| Crystal | Space group | Method | Remark | Result | experiment |
|---|---|---|---|---|---|
| tetragonal YSi2 | - | GAM | - | volume 17.4 Å³/atom | YSi2 (P6/mmm): volume 17.71 Å³/atom (diffraction) |
| BaRbCl3 | P4/mbm | BEEF-vdW | doubtful | hole mass (harmonic mean over directions) 2.929 m_e | - |